Simulation summary

| Compound | Space group | Method | Calculated band gap [eV] | measured |
|---|---|---|---|---|
| Sr$_3$CaPtO$_6$ (strontium calcium platinum oxide) | No. 167 | DFT-HSE06 | 4.14 | - |
| KCeCdBr6 | P-31c | r2SCAN+U | 2.13 | - |
| SrCoO$_2$Br | No. 63 | DFT-HSE06 | 3.53 | - |
| BiGaSeO$_6$ | No. 163 | DFT-HSE06 | 3.11 | - |
| CaMg$_3$Ta$_2$N$_6$ (calcium magnesium tantalum nitride) | No. 12 | DFT-HSE06 | 1.78 | - |
| Cu2V2O7 | C2/c | r2SCAN+U | 1.61 | optical gap = 1.91 eV (at 0.11 GPa, at room temperature, by optical absorption, on a single crystal) |
| RbK4CuAs2 | P63/mmc | DFT-HSE06 | 1.01 | - |
| Rb2MgZr2Se6 | C2/m | DFT-HSE06 | 1.89 | - |
| C$_{12}$H$_{18}$N$_4$O$_6$U | No. 2 | DFT-HSE06 | 3.40 | - |
| K$_2$BaCe$_3$O$_8$ (potassium barium cerium oxide) | No. 160 | DFT-r2SCAN | 2.54 | - |
| ordered CdSn$_{0.5}$Ge$_{0.5}$As$_2$ | No. 82 | GW (G0W0@HSE06) | 0.46 | - |
| CsCdInCl$_6$ (cesium cadmium indium chloride) | No. 149 | DFT-HSE06 | 5.10 | - |